First-principles data

r2SCAN predicts that VWSe$_2$Te$_2$ [P$\bar{6}$m2] (no spin) has a calculated bandgap of 0.00 eV.
PET-MAD-S 1.6 (machine-learned potential) predicts that PbTiO3 [Pm-3m] (on the lattice of PbSnO3) has a lowest zone-center optical phonon frequency (negative if imaginary) of -311.1 cm^-1.
r2SCAN gives a two-dimensional (2D) nanosheet of MoSe$_2$ a valence band maximum below the vacuum level of 5.57 eV.
Stillinger-Weber (force field) predicts that HgCd$_2$S$_3$ [I$\bar{4}$m2] (remark: without LO-TO splitting) has a highest-frequency Γ mode without LO–TO splitting of 376 cm^-1.
rev-vdW-DF2 gives SnCuO$_2$ [P4/nmm] (on the lattice of CdSnO2) an average nearest-neighbor distance ⟨d$_{NN}$⟩ of 2.105 Å and an average of the 4 shortest interatomic distances from the Cu site of 2.048 Å.
PBEsol gives Ni$_3$Cr [R$\bar{3}$m] (-3.6% biaxial strain in the (0001) plane) an electronic density of states near the Fermi level (within about 0.2 eV) of 1.414 states/eV per atom, a Fermi velocity averaged over the Fermi surface of 2.649 10⁵ m/s, a spin polarization near E$_F$ of -28.10 % and a largest on-site spin moment of 0.355 μB.
In experiments on Cu3Pd (Pm-3m), the volume is 12.56 Å³/atom (diffraction). LDA+SOC gives L12 Cu$_3$Pd an atomic volume of 11.8 Å3/atom.
PBEsol gives AlYSc$_2$N$_4$ [Cm] an average of the 6 shortest interatomic distances from the Y site of 2.339 Å.
WC predicts that Ti$_2$TaZrSi$_4$ [Pmmm] (-3.6% biaxial strain in the (100) plane) has an electronic density of states near the Fermi level (within about 0.2 eV) of 0.575 states/eV per atom.
In experiments on LiFePO4 (Pnma), the volume is 10.41 Å³/atom (293 K, diffraction). PBEsol predicts that LiFePO4 [I-4] (spins ferromagnetic) has an atomic volume of 11.9 Å3/atom.
PBEsol predicts that Ru$_2$SrBa$_3$O$_9$ [P$\bar{3}$m1] has a formation energy per atom of -2.15 eV atom⁻¹.
PBEsol predicts that SnCdSTe [P3m1] has a formation energy per atom of -0.27 eV atom⁻¹.
SevenNet-0 (machine-learned potential) gives InSc$_3$BN$_5$ [R3m] a formation energy per atom of -0.77 eV atom⁻¹.
PBE gives Mg$_2$GeZnO$_4$ [R3m] (on the lattice of Mg2CdZnO4) an average nearest-neighbor distance ⟨d$_{NN}$⟩ of 2.172 Å and an average of the 6 shortest interatomic distances from the Ge site of 2.363 Å.
GFN1-xTB (tight binding) gives SnCSi$_{14}$ [P$\bar{4}$2m] an atomic volume of 20.8 Å3/atom.
In experiments on Li2S (Fm-3m) at ambient pressure, the volume is 15.62 Å³/atom (diffraction). PBEsol gives Li$_2$S [Fm$\bar{3}$m] (at 4 GPa) an atomic volume of 13.9 Å3/atom.